CsMgPO4 (P21/c): theory against experiment

Volume: calculated: r²SCAN 17.09 Å³/atom | measured: 16.86 Å³/atom (200 K, diffraction)